First-principles data

| crystal | symmetry | system | functional | remark | result | experiment |
|---|---|---|---|---|---|---|
| NiSi2 (nickel disilicide) | #225 | at 15 GPa | r²SCAN | - | density of states within about 0.2 eV of the Fermi level 0.255 states/eV per atom; mean Fermi velocity 6.147 10⁵ m/s; Drude plasma energy (mean over directions) 5.208 eV; resistivity times mean free path, ρλ (mean over directions) 14.57 10⁻¹⁶ Ω m² | NiSi2 (Fm-3m) at ambient pressure: plasma energy = 4.6 eV (Drude fit to optical constants) |
| AlB2-type tantalum diboride | #191 | - | r²SCAN | - | density of states within about 0.2 eV of the Fermi level 0.320 states/eV per atom; mean Fermi velocity 9.093 10⁵ m/s; Drude plasma energy (mean over directions) 9.378 eV; Drude plasma energy (in the basal plane) 9.222 eV; Drude plasma energy (along c) 9.682 eV; resistivity times mean free path, ρλ (mean over directions) 5.676 10⁻¹⁶ Ω m² | - |
| N2Ti2WZr | #38 | - | GGA-PBEsol | - | density of states within about 0.2 eV of the Fermi level 0.547 states/eV per atom; Drude plasma energy (mean over directions) 3.745 eV; resistivity times mean free path, ρλ (mean over directions) 13.03 10⁻¹⁶ Ω m² | - |
| N4W3Zr | #221 | on the lattice of ZrTi3N4 | GGA-PBEsol | doubtful | density of states within about 0.2 eV of the Fermi level 0.517 states/eV per atom | - |